DFT results

GeSi5 [Imm2], under 8 GPa pressure by HSE06@PBE → calculated bandgap energy 1.0 eV
GaS [R3m], +2.4% uniaxial strain along [0001] by PBE+D3(BJ) → average transverse strain -0.145 %
AlCu [P-1], under uniaxial strain of +2% in the [001] direction by PW91 → calculated bandgap energy 0.0 eV [experiment: unstrained AlCu (C2/m): band gap = 0 eV (metallic, no gap)]
NbWMo2Se8 [Pmm2], under biaxial strain of -0.8% in the (010) plane by GFN1-xTB (tight binding) → N(E) within ~0.4 eV of EF 0.303 states/eV per atom, total energy per atom referenced to zero strain 1.131 meV/atom, mean in-plane normal stress in the tension-positive convention -1.278 GPa
calcio-olivine (Ca2SiO4), -4.5% biaxial strain in (001), no Poisson relaxation by r²SCAN → direction-averaged hole mass mh (harmonic mean) 3.266 m_0, total energy per atom referenced to zero strain 43.92 meV/atom, mean in-plane normal stress in the tension-positive convention -12.09 GPa
RbNaHI [P4mm] by DFT-LDA → average electron effective mass 0.41 m_0
K2PbBrF6 [Fm-3m] by PET-MAD-S 1.6 (machine-learned potential) (remark: without LO-TO splitting) → top zone-centre optical mode 487 cm-1
YNbO4 [P-4m2] by RPBE (remark: doubtful) → direction-averaged hole mass mh (harmonic mean) 1.355 m_0
TaNbCo4 [P-6m2], spins alternating (11-20) planes by GGA-PBE → N(E) within ~0.4 eV of EF 1.517 states/eV per atom, ΔE vs. the FM-initialized calculation 2.20 meV per Co atom
GaAlBi2 [P-4m2], +2% uniaxial strain along [001] by RPBE → softest optical mode frequency at q = 0 (negative if unstable) 38.90 cm-1
SnS [P63mc] by DFT-LDA → mean atomic volume 25 Å^3/atom [experiment: SnS (Pnma): volume = 24.19 Å³/atom (diffraction)]
monoclinic ZrO2 [P21/c], under uniaxial strain of +2% in the [001] direction by rigid-ion Morse (force field) → total energy per atom referenced to zero strain 1.931 meV/atom, uniaxial stress σ (positive in tension) 2.295 GPa